DFT results

| Formula | Space group | Case | Functional | Remark | Result | experiment |
|---|---|---|---|---|---|---|
| (11-20)-oriented Bi2 Ca1 Zr1 surface | R-3m, No. 166 | t_film = 4.3 Å | DFT-PBE | - | γ_surf 0.6 J m-2 | - |
| altaite (PbTe) | - | (001) face, t_film = 19.3 Å | rev-vdW-DF2 | - | electron affinity (EA) 3.8 eV | PbTe (Fm-3m): electron affinity = 4.6 eV (photoemission) |
| B6 N5 P1 | P31m, No. 157 | neutral N self-interstitial, 36-atom host supercell, chemical potentials taken from the elemental phases | r2SCAN+rVV10 | - | E_form 6.1 eV | - |
| ordered W0.5Mo0.5Se2 | Pmma, No. 51 | free-standing 2D crystal, thickness 1 layer | PBE+D3(BJ) | - | cleaving energy 0.6 J m-2 | - |
| ordered TiSi0.75Ge0.25 | P2/m, No. 10 | neutral Si-site vacancy (site 2 of 3), 32-atom host supercell, chemical potentials taken from the elemental phases | PET-OMAD-S (machine-learned potential) | - | E_form 1.7 eV | - |
| ordered In0.5Ga0.5S | R3m, No. 160 | free-standing 2D crystal, 3-layer-thick film | HSE06@PBE | doubtful | electron affinity (EA) 4.9 eV | - |
| Hf1 O2 | - | (101) thin film, around 9 angstroms thick, outermost oxygen swapped out for selenium | TPSS | - | ionization potential (IP) 5.9 eV | - |
| ordered Hf0.75Zr0.25S2 | P-3m1, No. 164 | Ta-on-Hf substitution (site 1 of 2), 1 in every 9 substituted | r2SCAN+rVV10 | doubtful: the moment doesn't fit the electron count, so bands are partly filled on this k-mesh | net spin magnetic moment per cell 0.625 Bohr magnetons; largest local spin magnetic moment μ_spin 0.208 Bohr magnetons | - |
| MnFePtNi5 | P4/mmm | - | PW91 | - | density of states within about 0.4 eV of the Fermi energy 0.900 states/eV per atom; spin polarisation of the electronic states near the Fermi level -19.30 %; largest local spin magnetic moment μ_spin 3.234 Bohr magnetons | - |
| Hf2CN | P-3m1 | (10-10) surface, 8.2 Å film | PET-OMAD-S (machine-learned potential) | - | γ_surf 2.3 J m-2 | - |
| (11-20)-oriented ordered Mg0.5Zn0.5Se surface | R3m, No. 160 | t_film = 4.1 Å | PBE+D3(BJ) | - | ionization potential (IP) 6.1 eV | - |
| Bi1 Mn1 Sb1 Te4 | R3m, No. 160 | free-standing 2D crystal, 2-layer-thick film | DFT (LDA) | doubtful | electron affinity (EA) 4.3 eV | - |
| LiZn3SbO6 | R-3c | Pt substituting for Li, 1 in 4 | DFT-PBEsol | - | net spin magnetic moment per cell 1.074 Bohr magnetons; largest local spin magnetic moment μ_spin 0.700 Bohr magnetons | - |
| Cd3ZnSe4 | Cm | (010) surface, 8.4 Å film | PBEsol+D3(BJ) | - | electron affinity (EA) 4.0 eV | - |
| (010)-oriented Ge1 N4 Si2 surface | P2_1/m, No. 11 | t_film = 5.9 Å | DFT-PBEsol | - | γ_surf 2.5 J m-2 | - |
| (110)-oriented chalcopyrite AgGaS2 surface | - | t_film = 8.2 Å | DFT (LDA) | doubtful: it includes the strain energy of another functional's geometry | γ_surf 0.6 J m-2 | - |
| cubic SrF2 | Fm-3m | Y substituting for Sr, 1 in 8 | SevenNet-l3i5 (machine-learned potential) | - | energy of substitution 1.3 eV | - |
| F3 Y1 | Pnma, No. 62 | - | PBE0@PBE | - | computed lowest direct bandgap 10.88 eV | - |
| MnGe | P213 | (001) surface, 7.0 Å film | DFT-PBEsol | - | spin polarisation of the electronic states near the Fermi level 1.02 %; largest local spin magnetic moment μ_spin 2.858 Bohr magnetons | - |
| antiperovskite Sc3InN | - | - | SevenNet-l3i5 (machine-learned potential) | - | cell volume per atom 18 Å³ per atom | volume = 17.60 Å³/atom (diffraction) |
| HfSnO4 | Pnc2 | (010) surface, 7.3 Å film | vdW-DF-C09 | - | ionization potential (IP) 7.6 eV | - |
| Br1 K1 O4 | I4_1/a, No. 88 | - | DFT-PBEsol | - | length of lattice vector a 5.524 Å; unit-cell edge length c 13.06 Å; mass per unit volume 3.050 g cm⁻³; average distance from each atom to its closest neighbor 1.850 Å | - |
| (010)-oriented ordered NiGe0.5Si0.5 surface | Pmc2_1, No. 26 | t_film = 17.2 Å | PET-OMat-S (machine-learned potential) | - | γ_surf 1.8 J m-2 | - |
| Al2 As1 Ga1 P2 | Imm2, No. 44 | - | DFT-r2SCAN | - | computed lowest direct bandgap 1.881 eV | - |
| Sn2PbMg3Se6 | C2/m | - | DFT-PBE | - | computed band gap Eg 0.5 eV | - |
| (100)-oriented rutile-type SiO2 surface | - | t_film = 8.5 Å | DFT-r2SCAN | - | electron affinity (EA) 3.4 eV | SiO2 (phase not stated): electron affinity = 0.9 eV |
| Hf1 S1 Se1 | P2/m, No. 10 | free-standing 2D crystal, 3-layer-thick film | rev-vdW-DF2 | - | directionally averaged hole effective mass (harmonic mean) 0.185 m0 | - |
| ordered Sc0.6In0.2Al0.2N | I4mm, No. 107 | - | DFT-PBEsol | - | ΔHf -1.4 eV atom⁻¹ | - |
| ordered Ge0.25Si0.75 | C2/m, No. 12 | - | GW (G0W0@PBE) | - | computed band gap Eg 0.9 eV | - |
| γ-P3N5 | Imm2 | Ge substituting for P (4-fold site), 1 in 12 | DFT-r2SCAN | doubtful | energy of substitution 3.9 eV | - |
| (100)-oriented C54 TiGe2 surface | Fddd, No. 70 | t_film = 7.4 Å | revPBE | - | density of states within about 0.2 eV of the Fermi energy 0.814 states/eV per atom | - |
| Al2 N1 P1 | R3m, No. 160 | - | DFT (LDA) | - | length of lattice vector a 3.422 Å; unit-cell edge length c 17.33 Å | - |